Computed values

Crystal	Symmetry	Case	Functional	Result	experimental value
AuNi4In	P-6m2	-	MS-B86bl	density of states within about 0.2 eV of the Fermi level 0.998 states/eV per atom	-
tetragonal NbMo7	P4/mmm	5 GPa	MS0	density of states within about 0.2 eV of the Fermi level 0.503 states/eV per atom	-
cubic CrCl3 (chromium(III) chloride)	Pm-3m	-	optB86b-vdW+U	density of states within about 0.2 eV of the Fermi level 1.175 states/eV per atom; mean Fermi velocity 1.843 10⁵ m/s; spin polarisation near the Fermi level 92.49 %; largest spin moment on one atom 4.198 μB	CrCl3 (R-3): ordered moment 2.86 μB (for Cr, at 5.5 K, by neutron diffraction, on a single crystal)
FeCoPd6	P4/mmm	-1.5% biaxial strain in the (001) plane	rVV10	density of states within about 0.2 eV of the Fermi level 1.205 states/eV per atom; spin polarisation near the Fermi level -61.79 %; largest spin moment on one atom 3.283 μB; magnetocrystalline anisotropy (positive for an easy axis) 0.037 meV/atom; magnetocrystalline anisotropy per volume (positive for an easy axis) 0.398 MJ/m³; orbital moment of the most magnetic element 0.081 μB	-
BeHgCuS3	Imm2	-	HSE06	density of states within about 0.2 eV of the Fermi level 0.216 states/eV per atom	-
tetragonal MoCuAl2	P4/mmm	+2.4% (100) biaxial strain	OFR2	density of states within about 0.2 eV of the Fermi level 0.630 states/eV per atom; mean Fermi velocity 3.485 10⁵ m/s; energy relative to the unstrained cell 7.458 meV/atom; mean in-plane stress, positive in tension 3.603 GPa	-
Cs2Li2RhO4	Immm	+3% biaxial strain in the (001) plane	PBEsol	density of states within about 0.2 eV of the Fermi level 0.378 states/eV per atom; spin polarisation near the Fermi level -90.09 %; largest spin moment on one atom 0.538 μB; mean in-plane stress, positive in tension 3.889 GPa	-
tetragonal MoFeIr2	P4/mmm	ε_[001] = +1.2%, uniaxial	PBEsol	density of states within about 0.2 eV of the Fermi level 0.742 states/eV per atom; mean Fermi velocity 4.046 10⁵ m/s; energy relative to the unstrained cell 2.520 meV/atom; uniaxial stress, positive in tension 5.069 GPa	-
monoclinic MoTa2Se4	C2/m	-	r2SCAN	density of states within about 0.2 eV of the Fermi level 0.512 states/eV per atom	-
orthorhombic Zr2Co2Ni	Immm	-	rSCAN	density of states within about 0.2 eV of the Fermi level 1.115 states/eV per atom	-
Ir3NiCu2	P4mm	on the lattice of Co3NiCu2	r2SCAN	density of states within about 0.2 eV of the Fermi level 0.692 states/eV per atom	-
tetragonal Mn3Co4Pt	P-4m2	-	MVS	density of states within about 0.2 eV of the Fermi level 1.344 states/eV per atom; spin polarisation near the Fermi level 3.13 %; largest spin moment on one atom 4.031 μB	-